Crystal & Space group & System & Functional & Remark & Volume [Å³/atom] & observed \\
\hline
Hf2Nb2Ge3 & R-3m, no. 166 & - & DFT-r2SCAN & - & 19.5 & - \\
In4GaP4Bi & R3m, no. 160 & -1% (0001) biaxial strain & DFT-r2SCAN & - & 26.5 & - \\
C15 NbCo2 & Fd-3m & -1.5% uniaxial strain along [001] & DFT-r2SCAN & - & 12.3 & unstrained NbCo2 (Fd-3m): volume 12.95 Å³/atom (diffraction) \\
Pb7SnSe8 & Fm-3m, no. 225 & +1% (001) biaxial strain & DFT-PBEsol & - & 28.6 & - \\
Ta2Se3 & P21/m, no. 11 & +1.5% (100) biaxial strain & DFT-HSE06 & - & 20.4 & - \\
TaAlSi & P21/m & - & DFT-PBEsol & - & 15.3 & - \\
GeSi4C & Imm2 & +0.8% uniaxial strain along [010] & DFT-r2SCAN & - & 17.0 & - \\
OF2 & P42/mnm, no. 136 & - & rev-vdW-DF2 & - & 13.1 & - \\
Hf4AuIn3 & I4/mmm, no. 139 & - & BEEF-vdW & - & 21.2 & - \\
Fe3In4 & C2/m, no. 12 & - & PET-OMat-S (machine-learned potential) & - & 19.5 & - \\
Cs2MnCl4 & I4/mmm, no. 139 & - & r2SCAN+rVV10 & not the ground state & 31.1 & - \\
CTe2 & P42/mnm, no. 136 & - & r2SCAN+rVV10 & - & 35.7 & - \\